Simulation summary

DFT-LDA gives wurtzite AlSb (112̄0) (10.9 Å slab) an ionisation energy of 5.2 eV. Experiment gives AlSb (phase not stated) an ionisation energy of 5.22 eV (photothreshold).

DFT (PBE) predicts that an arsenic-on-tin substitution in half-Heusler ScAuSn [F4̄3m, #216] (sublattice concentration 1/8) has a computed electronic gap between occupied and empty levels of 0.000 eV and a computed largest eigenvalue gap in the neighborhood of the Fermi level of 0.215 eV.

DFT (PBEsol) predicts that B₃AlP₂As₂ [Cm, #8] has a minimum nearest-neighbour distance of 1.975 Å.

DFT (PBE) gives gamma-TeO₂ (0 1 0) (5.1 Å slab) an ionisation energy of 5.9 eV.

DFT (PBEsol) gives a tin-on-antimony substitution in half-Heusler NbCoSb (sublattice concentration 1/8) a density of states within about 0.4 eV of the Fermi energy of 1.246 states/eV per atom.

hybrid DFT (HSE06) gives the (010) surface of YScO3 [P21/m] (3.7 Å film) a computed energy gap of 4.7 eV. Measurements on YScO3 (amorphous) find a band gap of 6.0 eV (film).

DFT (PBE) gives V2AlC MAX phase [P63/mmc] a density of states within about 0.2 eV of the Fermi energy of 0.572 states/eV per atom.

PBE+D3(BJ) predicts that the neutral tantalum self-interstitial in TaMoSe₄ [P6̄m2, #187] (24-atom cell, μ_i = μ_i(pure element)) has a formation energy of 0.9 eV.

DFT (PBEsol) predicts that the (001) surface of AgFeAs [P4/nmm] (18.3 Å film) (remark: doubtful) has a work function φ of 3.6 eV.

DFT (PBEsol) predicts that TlPbI₃ [Cmcm, #63] has a V/N of 40 Å³/atom. Measurements on it find a volume of 40.81 Å³/atom (diffraction).

DFT (PBE) predicts that ordered In₀.₈Ga₀.₂Bi (1 0 0) [I4̄m2, #119] (7.2 Å slab) has a surface energy of 0.3 J m⁻².

DFT (PBE) gives Zr₂CN [R3̄m, #166] a lattice parameter a of 3.292 Å and a c-axis lattice parameter of 16.14 Å.

DFT (r2SCAN) gives a neutral titanium vacancy (5-fold site) in TiO₂(B) [C2/m, #12] (supercell size: 36 atoms) a computed largest eigenvalue gap in the neighborhood of the Fermi level of 1.891 eV and a computed electronic gap between occupied and empty levels of 0.263 eV. Experimentally, TiO2 (TiO2 (B), C2/m) has a band gap of 3.0 eV (n-type).

DFT (PBEsol) gives zinc-blende CuCl (1 1 0) (13.1 Å slab) a nearest-neighbor distance averaged over all atoms of 2.245 Å, a vertical distance between the film's topmost and bottommost nuclei of 11.74 Å and a minimum nearest-neighbour distance of 2.215 Å.

DFT (PBEsol) gives CoNi₂Si₆ [P3̄m1, #164] a density of states within about 0.4 eV of the Fermi energy of 0.194 states/eV per atom.

DFT (PBE) gives TiFeB₂ (1 0 0) [Pmn2₁, #31] (9.1 Å slab) (remark: not the ground state) a work function φ of 4.1 eV.

DFT-LDA predicts that the (001) surface of marcasite FeS2 [Pnnm] (8.5 Å film) (remark: doubtful: it includes the strain energy of another functional's geometry) has a surface energy of 1.9 J m⁻².

MACE-MPA-0 (machine-learned potential) predicts that a neutral zinc vacancy in ZnTe (32-atom cell, Te-rich growth conditions) has a formation energy of 0.7 eV.

DFT (PBEsol) gives TiCrSb₂ [P3̄m1, #164] a lowest Γ-point phonon frequency excluding acoustic modes (imaginary reported as negative) of 146.4 cm-1.

PET-OMat-S (machine-learned potential) predicts that Si₅C₃ [P4̄3m, #215] has a mixing enthalpy (reference states: C and Si, both in space group Fd3̄m) of 136.5 meV atom⁻¹.

DFT-LDA gives the (0001) surface of alpha-quartz SiO2 [P3221] (9.2 Å film) an electron affinity of 5.1 eV. As measured, SiO2 (amorphous) has an electron affinity of 0.9 eV (300 K, approximate).

MACE-MPA-0 (machine-learned potential) predicts that PdPtS₂ [I4₁22, #98] has a modulus of rigidity (Hill average) of 25.52 GPa, an E_VRH of 70.96 GPa, a highest zone-center phonon frequency of the computed cell of 387.0 cm-1, an excess enthalpy over a mechanical mixture of P42/mmc PtS and P42/mmc PdS of -13.36 meV atom⁻¹ and a Voigt-Reuss-Hill Poisson ratio ν_VRH of 0.390.

DFT (r2SCAN) gives a neutral O vacancy (5-fold site) in La2CuO4 [Cmce] (28-atom cell, from the pure elements) (remark: doubtful: it includes the strain energy of another functional's geometry) a formation energy of 4.8 eV.

DFT (r2SCAN) predicts that In₂GaP₃ (1 0 0) [I4̄m2, #119] (6.1 Å slab) has an electron affinity of 4.7 eV.